DFT results

YInO3 (P63cm), V substituting for In, 1 in 6 | RS-DDH | computed largest gap near EF: 2.764 eV | computed ε(lowest unoccupied) − ε(highest occupied): 2.764 eV | net magnetic moment of the simulation cell (spin only): 2 Bohr magnetons | largest atomic spin magnetic moment: 1.633 Bohr magnetons [measured: undoped YInO3 (P63cm): band gap 3.8 eV (powder, diffuse reflectance edge)]
SiO₂ (#72), Be on the Si site (site 2 of 2), 1 in 12 | DFT-HSE06 | computed largest gap near EF: 5.207 eV | computed ε(lowest unoccupied) − ε(highest occupied): 1.573 eV | net magnetic moment of the simulation cell (spin only): 2 Bohr magnetons | largest atomic spin magnetic moment: 0.724 Bohr magnetons [measured: undoped SiO2 (amorphous, fused silica): band gap 9.0 eV (298 K)]
NaRa₂O₆At (#225) | DFT-PBEsol | computed largest gap near EF: 3.100 eV | computed ε(lowest unoccupied) − ε(highest occupied): 0.947 eV
InGaAl4P6 (P3m1), neutral P vacancy (site 4 of 6), 48-atom cell | DFT-HSE06 | computed largest gap near EF: 0.432 eV | computed ε(lowest unoccupied) − ε(highest occupied): 0.000 eV